According to PBE+D3(BJ), PbSiCl6 (#149) has a cell volume per atom of 29.8 Å3/atom.
In the lab, Y2O3 (cubic, Ia-3) shows a density of 5.031 g/cm³. At the DFT (PBEsol) level, A-type Y2O3 (#164) shows a ρ of 5.660 g/cm³, a mean nearest-neighbour (NN) spacing of 2.257 Å, a length of lattice vector a of 3.637 Å, a c of 5.783 Å and a ⟨d⟩ from the Y site to its 7 NNs of 2.356 Å.
At the PBE+D3(BJ) level, ZnSnN2 (#160) shows a lowest optical phonon frequency at Γ (imaginary shown as negative) of 90.09 cm⁻¹.
When LaC2 (I4/mmm) is measured, the volume is 16.95 Å³/atom (diffraction). At the PET-OMat-S (machine-learned potential) level, tetragonal LaC2 (#139) shows a cell volume per atom of 17.1 Å3/atom.